- Na5H4F (R-3m), +1% biaxial strain in the (0001) plane: DD-r²SCANH calculated minimum direct band gap 7.075 eV
- ZnGa2SnN4 (Pm): GW (G0W0 from PBE) calculated minimum direct band gap 0.975 eV
- SrB2S4 (R-3), (0001) plane strained biaxially by +3%, remaining dimensions unchanged: WC calculated minimum direct band gap 3.004 eV
- SnGe3Te4 (R-3m): HSE12 calculated minimum direct band gap 0.480 eV
- C7H6N4S (P-1), external pressure of 0.5 GPa: rVV10 calculated minimum direct band gap 1.907 eV
- CuZnInSe3 (Cm): hybrid DFT (HSE06) calculated minimum direct band gap 0.426 eV
- NaBa4Ta3O12 (Im-3m), shear strain of +3% between the [110] and [001] directions: HSEsol+SOC calculated minimum direct band gap 4.399 eV
- Bi2O2Te (I4/mmm), +1.5% shear strain between [100] and [001]: HSE12s calculated minimum direct band gap 1.697 eV
- CsPdO6Br (P312), (11-20) plane strained biaxially by +2.25%, remaining dimensions unchanged: hybrid DFT (HSE06) calculated minimum direct band gap 3.103 eV, E_strain 5.803 meV atom⁻¹, mean biaxial stress (tension positive) 2.725 GPa
- RbScGaF7 (Amm2): WC calculated minimum direct band gap 4.703 eV
- CaLa2PbO6 (R-3): DD-r²SCANH calculated minimum direct band gap 5.382 eV
- AlSeCl7 (P1): GW (G0W0 from r²SCAN) calculated minimum direct band gap 5.588 eV
- Cd2MgSe3 (Immm): hybrid DFT (HSE06) calculated minimum direct band gap 0.804 eV
- Pb3Mg3Se2Te4 (Cm): DFT-PBEsol calculated minimum direct band gap 1.438 eV
- rhombohedral perovskite KNbO3, -4.5% isotropic strain within the (11-20) plane: DFT (r2SCAN) calculated minimum direct band gap 3.425 eV
- MgP2O6 (P-31m): HSE12 calculated minimum direct band gap 9.398 eV
- LuNbO4 (I4_1/a), constrained to the LuBiO4 lattice: BEEF-vdW calculated minimum direct band gap 3.735 eV
- Ga2TeSe (Ima2), +3% isotropic strain within the (001) plane: hybrid DFT (HSE06) calculated minimum direct band gap 0.682 eV, E_strain 7.014 meV atom⁻¹, mean biaxial stress (tension positive) 1.452 GPa; vs observed: GaTe0.5Se0.5 (alloy, monoclinic, C2/m): band gap 1.8 eV (nanostructure, photoluminescence)
- Rb3CoH6 (Fm-3m), (111) plane strained biaxially by +2.4%, remaining dimensions unchanged: hybrid DFT (HSE06) calculated minimum direct band gap 4.353 eV, median ħω of optical transitions 8.016 eV, E_strain 2.757 meV atom⁻¹, mean biaxial stress (tension positive) 1.216 GPa
- RbKPb2P2 (P3m1): LDA+SOC calculated minimum direct band gap 0.484 eV
- Ga4Al4Se7S (P3m1), +4.5% isotropic strain within the (0001) plane: HISS calculated minimum direct band gap 1.272 eV
- Zr2Se3Te (C2/m), uniaxially strained by +1.5% along [010], zero transverse strain: HSE06+D3 calculated minimum direct band gap 0.747 eV, E_strain 2.393 meV atom⁻¹, σ (uniaxial, tension positive) 1.524 GPa
- AuVF6 (R-3), +2% uniaxial strain along [0001]: hybrid DFT (HSE06) calculated minimum direct band gap 2.037 eV, E_strain 0.051 meV atom⁻¹, σ (uniaxial, tension positive) 0.223 GPa
- RbLiAg2Se2 (C2/m): GW (G0W0 from r²SCAN) calculated minimum direct band gap 3.752 eV